DFT results

Task: estimate the r²SCAN result for trigonal K2BaMgP2O8 (space group P-3m1) (-1.5% biaxial strain parallel to (0001)).
Answer: volume 12.8 Å3/atom

Q: What does B3LYP give for tetragonal NbP (space group I41md) (-4.5% biaxial strain parallel to (100))?
A: The calculated band-gap energy is 0.00 eV.
Experimentally, unstrained NbP (I41md) has a band gap of 0 eV (a metal, no gap).

Task: estimate the r²SCAN result for a two-dimensional structure of AlS.
Answer: electron affinity (EA) 3.88 eV

Task: estimate the PBEsol result for orthorhombic In2AlP2As (space group Imm2) (-3% uniaxial deformation along [010], cell otherwise fixed).
Answer: frequency of the lowest Γ-point optical mode (negative values denote imaginary frequencies) 64.30 cm-1